Calculated properties

We ran r²SCAN on Ba3Bi4O12(310) surface (space group Im-3m) and found that its surface energy γ is 0.8 J m-2.

When Sr8Zn4Ta3SbO20F4 (space group P1) is calculated with r2SCAN+rVV10, the formation enthalpy is -3.0 eV per atom.

When ordered CsMg0.7Zn0.3As (space group C222) is calculated with HSE06, the computed VBM–CBM gap is 1.5 eV.

When Ti5Mo2Zn2C6 (space group R-3m) is calculated with r²SCAN, the bulk elastic modulus is 213 GPa.

When LiIn2AsTeSe (space group Imm2) is calculated with r2SCAN+rVV10, the average volume per atom is 29 A^3/atom.

When Zn2Ta2O7 (space group C2/m) is calculated with r2SCANh, the average volume per atom is 13 A^3/atom.

When Mg2RuH6 (space group Fm-3m) is calculated with r2SCAN+rVV10, the magnetic moment per atom is 0.0 Bohr magnetons per atom.

When HfOSe (space group P213) is calculated with r²SCAN, the magnetic moment per atom is 0.0 Bohr magnetons per atom.

We ran r2SCAN+U on Ag11Cr6O24 (space group C2/m) and found that its computed VBM–CBM gap is 0.0 eV.

When epsilon-Cu15Si4 is calculated with r²SCAN, the average volume per atom is 12 A^3/atom. Experimentally, it has a volume of 11.99 Å³/atom (diffraction).

When In2(CN2)3 (space group P-31m) is calculated with r²SCAN, the shear modulus of elasticity is 26 GPa and the Young's modulus of elasticity is 68 GPa.

We ran r²SCAN on ScNi4Zn (space group F-43m) and found that its density is 7.66 g/cm^3, its formation energy with respect to competing phases is -31 meV per atom, its cohesive energy (E_coh) is 4.40 eV per atom and its N(EF) is 0.59 per eV per atom.

When Li3V4B10F2 (space group R-3m) is calculated with GGA-PBEsol, the formation enthalpy is -1.1 eV per atom.

We ran r²SCAN on Ti5CN3 (space group P1) and found that its shear modulus of elasticity is 148 GPa and its Young's modulus of elasticity is 367 GPa.

When ordered Mg0.25Cd0.5Zn0.25Te (space group I-4) is calculated with HSE06+D3, the average volume per atom is 32 A^3/atom.

We ran r²SCAN on CuZn32Se32(01-12) surface (space group R3m) (remark: on the first side of (01−12), next to Cu) and found that its DFT-r2SCAN reaction barrier for CH4 dissociation starting from the free molecule and clean surface is 0.79 eV, its r2SCAN CH4* dissociation barrier is 0.88 eV and its ETS for CH4 dissociation in r2SCAN is 0.79 eV.